Simulation summary

HfSi2O6 (C222, No. 21) by SCAN (remark: doubtful: it includes the strain energy of another functional's geometry) → formation enthalpy -3.24 eV per atom
Zn2GeSiN4 (Pc, No. 7), (010) biaxial strain, ε = +1.5% by DFT (PBEsol) → strain energy Es 5.762 meV atom⁻¹, direction-averaged in-plane stress σip (positive for tension) 5.758 GPa
HgZnTe2 (P3m1), P3m1 order with 33% unlike pairs by PBE+D3 (remark: doubtful: it includes the strain energy of another functional's geometry) → formation enthalpy -0.22 eV per atom
GeBi2S4, sheet by DFT-LDA → average in-plane Young's modulus of the sheet 81.43 N/m
Cs2AgScCl6 (P-3m1) by PET-OMat-S (machine-learned potential) → elastic stiffness constant C11 19.26 GPa, elastic stiffness constant C12 6.55 GPa, elastic stiffness constant C13 2.84 GPa, elastic stiffness constant C33 25.73 GPa, elastic stiffness constant C44 0.27 GPa
YCI, 2D form, under an in-plane biaxial strain of +1.2% by revPBE → work function φ 4.29 eV
NaC (I41/acd) by DFT (PBE) → mean atomic volume 18.0 Å3/atom [measured: volume 17.13 Å³/atom (diffraction)]
W5Co (Cmmm), at 5 GPa by r2SCAN+rVV10 → net magnetic moment μ 0.38 μB per atom
cubic CaMoO3, lattice fixed to that of SrMoO3 by DFT (PBEsol) → mean nearest-neighbour distance 2.138 Å, mean distance between the calcium site and the 12 closest atoms 2.793 Å
Pb2TiNbO6 (P4/mmm) by DFT (PBEsol) → mean atomic volume 12.6 Å3/atom
ZrSiN2O (Cc, No. 9) by DFT (PBEsol) → mean atomic volume 15.5 Å3/atom
SrBiO2I (Cmcm, No. 63), -0.5% uniaxial strain parallel to [100] by DFT (PBEsol) → theoretical bandgap 2.77 eV